DFT results

compound & space group & system & experimental value & method & remark & result \\
\hline
tetragonal Al1 Pt2 Sb1 Ti2 & I-42d, No. 122 & - & - & DFT (PBEsol) & - & enthalpy of formation -0.88 eV atom⁻¹ \\
orthorhombic B2 Co1 Ni1 & Amm2, No. 38 & pressure: 4 GPa & - & DFT (PBEsol) & - & volume 7.6 Å³/atom \\
V2Fe & Cmcm & on the lattice of Ti2Fe & - & DFT-LDA & - & net magnetic moment μ 0.13 μB per atom \\
LaCu2Ga3 & P6/mmm & +1.6% biaxial strain in the (10-10) plane, other dimensions held & - & r2SCAN meta-GGA & - & calculated E_gap 0.00 eV \\
tetragonal Ni2 Si2 Y1 & I4/mmm, No. 139 & - & - & OFR2 & - & electronic DOS in a window of about ±0.4 eV centered on the Fermi energy 0.648 states/eV per atom \\
rhombohedral ordered In0.8Al0.2As & R3m, No. 160 & - & - & HSE06 hybrid DFT & - & volume 27.3 Å³/atom \\
hexagonal Ag6 Al1 Ca2 Ga3 & P-6m2, No. 187 & - & - & DFT (PBEsol) & - & incompressibility 81 GPa \\
ZnCdS2 & P4/mmm & - & - & r2SCAN meta-GGA & - & electronic DOS in a window of about ±0.4 eV centered on the Fermi energy 0.169 states/eV per atom; frequency of the highest optical mode at Γ in the computed cell 295.0 cm⁻¹ \\
tetragonal Al3 Au4 & I4/mmm, No. 139 & applied [110]–[001] shear of +5.4% & - & HISS & - & calculated E_gap 0.00 eV \\
Rb2Li2GeO4 & C2/m & on the lattice of Rb2Li2PbO4 & - & r2SCAN meta-GGA & - & min. optical phonon freq. at Γ (imag. as negative) -246.0 cm⁻¹; one-third of the trace of the high-frequency dielectric tensor 3.366; long-wavelength index of refraction (isotropic average) 1.835 \\
tetragonal ordered Sr0.5Ca0.5O & I41/amd, No. 141 & - & - & SG4 & - & volume 15.4 Å³/atom \\
Zr2SSe2Te & P3m1 & on the lattice of Sn2SSe2Te & - & DFT-LDA & - & calculated E_gap 0.00 eV \\
monoclinic Ga1 In1 S2 Te1 & Cc, No. 9 & - & - & HSE06 hybrid DFT & - & calculated E_gap 2.36 eV \\
rhombohedral Nb2N (diniobium nitride) & R-3m, No. 166 & - & Nb2N (hexagonal, P63/mmc): formation enthalpy = -248.7 kJ/mol & HSE06 hybrid DFT & - & enthalpy of formation -0.84 eV atom⁻¹ \\
cubic ferrosoferric oxide & - & [001] axis strained uniaxially by -1.5% & unstrained Fe3O4 (Fd-3m): ordered moment = 3.82 μB (for Fe, A site, polarized neutron diffraction) & r2SCAN+rVV10 & - & electronic DOS in a window of about ±0.4 eV centered on the Fermi energy 0.464 states/eV per atom; spin polarization ratio near the Fermi energy -99.82 %; highest spin magnetic moment among all atomic sites 3.953 μ_B; elastic strain energy 0.985 meV/atom; σ (uniaxial, tension positive) -1.946 GPa \\
orthorhombic Ti1 W3 & Cmcm, No. 63 & - & - & HSE06 hybrid DFT & doubtful: it includes the strain energy of another functional's geometry & enthalpy of formation 0.01 eV atom⁻¹ \\
orthorhombic Ge1 Ta1 & Cmmm, No. 65 & - & - & rev-vdW-DF2 & - & electronic DOS in a window of about ±0.4 eV centered on the Fermi energy 0.666 states/eV per atom \\
tetragonal In2 Pb1 Sn1 & I-4m2, No. 119 & - & - & r2SCAN+rVV10 & - & volume 27.4 Å³/atom \\
MoSiSb & I4mm & - & - & TM & - & electronic DOS in a window of about ±0.2 eV centered on the Fermi energy 0.486 states/eV per atom; mean Fermi velocity ⟨v_F⟩ 6.241 10⁵ m/s \\
VPtAl & F-43m & - & - & r2SCAN meta-GGA & without LO-TO splitting & highest optical phonon frequency at Γ 307 cm⁻¹ \\
rhombohedral In4 N3 Sb1 & R3m, No. 160 & - & - & SCAN & - & electronic DOS in a window of about ±0.2 eV centered on the Fermi energy 0.179 states/eV per atom \\
cubic As4 Zr3 & I-43d, No. 220 & - & - & r2SCAN meta-GGA & - & length of lattice vector a 8.166 Å; density ρ 6.994 g/cm^3; average nearest-neighbor distance ⟨d_NN⟩ 2.788 Å \\
trigonal Al5 In1 P3 Sb3 & P3m1, No. 156 & - & - & PET-MAD-S 1.6 (machine-learned potential) & - & elastic stiffness coefficient c44 28.89 GPa; Poisson's ratio (Hill) 0.283; Vickers hardness predicted by an empirical model 4.670 GPa; longitudinal sound velocity v_l (polycrystalline) 5.162 km s⁻¹; transverse wave speed c_T in a polycrystalline solid 2.841 km s⁻¹; Debye characteristic temperature from elastic data 320.0 K \\
tetragonal Hf1 In2 & P4/mmm, No. 123 & - & - & HSEsol & without LO-TO splitting & highest optical phonon frequency at Γ 160 cm⁻¹ \\
CaAuSb & P63mc & - & - & DFT (PBEsol) & - & elastic stiffness coefficient c33 66.02 GPa; elastic stiffness coefficient c44 39.44 GPa; Poisson's ratio (Hill) 0.282; longitudinal sound velocity v_l (polycrystalline) 3.584 km s⁻¹; transverse wave speed c_T in a polycrystalline solid 1.976 km s⁻¹; Debye characteristic temperature from elastic data 228.1 K \\
rhombohedral Hf1 Mg1 O6 Sc1 Y1 & R3, No. 146 & - & - & HSE06 hybrid DFT & - & frequency of the highest optical mode at Γ in the computed cell 676.9 cm⁻¹; E_mix (ref. MgY2HfO6 and MgSc2HfO6, both R3) 15.93 meV/atom \\
trigonal Pd3 Si3 Ti2 Zr1 & P3m1, No. 156 & - & - & r2SCAN meta-GGA & - & calculated E_gap 0.85 eV \\
hexagonal O1 Sc3 & P63/mcm, No. 193 & - & - & SevenNet-0 (machine-learned potential) & - & volume 17.7 Å³/atom \\
tetragonal CoSn2 (cobalt distannide) & I4/mcm, No. 140 & [110] axis strained uniaxially by -1.5% & unstrained CoSn2 (tetragonal, I4/mcm): a = 6.361, c = 5.45 Å & r2SCAN meta-GGA & - & length of lattice vector a 6.276 Å; length of lattice vector c 5.447 Å; density ρ 9.176 g/cm^3; average nearest-neighbor distance ⟨d_NN⟩ 2.701 Å; shortest bond length from Co to its first coordination sphere 2.691 Å; maximum distance from Co to its first-shell neighbors 2.724 Å \\
hexagonal LaAlGe (lanthanum aluminum germanide) & P6/mmm, No. 191 & at the lattice parameters of LaGaGe & unstrained LaAlGe (body-centred tetragonal, LaPtSi type, I41md): band gap = 0 eV (metallic, no gap) & HSE06 hybrid DFT & - & calculated E_gap 0.00 eV \\
orthorhombic Bi1 Na1 O6 Sn2 & Imm2, No. 44 & - & - & DFT (PBEsol) & - & hole effective mass (harmonic mean over directions) 2.139 mₑ \\
hexagonal Ag1 Ni2 Sn1 & P63/mmc, No. 194 & - & - & PET-OMat-S (machine-learned potential) & - & Voigt–Reuss–Hill shear modulus 31.51 GPa; Young's modulus (Voigt–Reuss–Hill average) 86.79 GPa; elastic stiffness coefficient c11 177.5 GPa; elastic stiffness coefficient c12 129.1 GPa; elastic stiffness coefficient c13 66.75 GPa; elastic stiffness coefficient c33 185.0 GPa \\